PET-OMat-S (machine-learned potential) gives cesium hexaiodostannate double perovskite (uniaxial ε_[111] = +2%, ε_⊥ = 0) an energy relative to the unstrained cell of 0.532 meV/atom and a uniaxial stress, positive in tension of 0.198 GPa. r2SCAN+SOC predicts that rock-salt ScAs (space group Fm-3m) has a calculated band gap of 0.00 eV. Measurements on it find a band gap of 0 eV (metallic, no gap). DFT (r2SCAN) gives ordered Cd₀.₅Zn₀.₅O (space group Cm, #8) (input geometry with Cm symmetry, configuration 1) a calculated band gap of 0.47 eV. MACE-MPA-0 (machine-learned potential) gives ordered Mg₀.₅Cd₀.₅SnS₂ (space group Amm2, #38) a lowest optical phonon at the zone centre (negative if imaginary) of 39.54 cm⁻¹. MACE-MPA-0 (machine-learned potential) predicts that ZrNb₅C₆ (space group C2/m, #12) has a volume of 11.7 Å³ per atom. rVV10 predicts that 2H-tungsten disulfide (space group P6₃/mmc, #194) (uniaxial strain ∥ [112̄0]: -0.75%) has a hole mass (harmonic mean over directions) of 0.689 m_e, an energy relative to the unstrained cell of 0.735 meV/atom and a uniaxial stress, positive in tension of -1.640 GPa. Experiment gives WS2 (single layer, P63/mmc) a hole mass of 0.4 m_e (monolayer, film, 110 K, ARPES). DFT (LDA) gives O3-type sodium cobalt oxide a calculated smallest direct gap of 0.908 eV. SevenNet-0 (machine-learned potential) predicts that ordered Ta₀.₅Nb₀.₅O₂ (space group Pmmm, #47) (uniaxial strain ∥ [010]: -2.4%) has a volume of 12.0 Å³ per atom. DFT (PBEsol) gives ordered In₀.₂Ga₀.₄Al₀.₄P (space group R3m, #160) a formation energy of -0.41 eV per atom. PET-OMat-S (machine-learned potential) gives Mo₃Ru₅ (space group Pmm2, #25) (remark: without LO-TO splitting) a highest zone-center phonon frequency of 223 cm⁻¹. r2SCAN+rVV10 predicts that GaAl2P3 (space group P3m1) has a calculated smallest direct gap of 2.546 eV. DFT (r2SCAN) gives Ta₃BiN₄O₄ (space group Cm, #8) a formation energy of -1.51 eV per atom.